## CS2 (space group Pbcn, No. 60), external pressure of 1.5 GPa
rVV10 results
directional harmonic mean hole mass ⟨1/mh*⟩⁻¹: 0.824 m_0

## Cd5BeSSe5 (space group P3m1)
LDA results
V/N: 24.7 Å^3/atom

## VNbZrN3 (space group Imm2, No. 44), biaxial ε∥ = -0.8%, (001) plane
PBEsol results
V/N: 10.3 Å^3/atom

## cotunnite HfO2, +2% strain applied along the [010] axis
GW (G₀W₀@HSE06) results
computed min. direct gap: 5.449 eV
median energy of optical transitions: 10.81 eV
experiment: unstrained HfO2 (monoclinic, P21/c): smallest direct gap = 5.61 eV (powder, 300 K, diffuse reflectance)

## NaVS2 (space group R3m), +1% uniaxial strain along [11-20]
SevenNet-0 (machine-learned potential) results
remark: not the ground state
elastic strain energy: 0.278 meV per atom
axial stress under uniaxial loading (tensile positive): 0.491 GPa

## SnPbS2 (space group Amm2, No. 38)
r²SCAN+rVV10 results
lattice parameter a: 4.147 angstrom
unit cell dimension b: 4.101 angstrom
lattice constant c: 11.65 angstrom
calculated density: 6.539 g/cm^3
mean distance to the closest neighbouring atom: 2.635 angstrom
shortest bond length from S to its first coordination sphere: 2.524 angstrom
experiment: SnPbS2 (teallite, Pnma): density = 6.4 g/cm³

## Pb2Sn4STe5 (space group P3m1, No. 156)
mBEEF results
V/N: 31.7 Å^3/atom

## GaRh6Mo (space group P4/mmm, No. 123)
HSE06 results
frequency of the lowest Γ-point optical mode (negative values denote imaginary frequencies): 117.4 cm^-1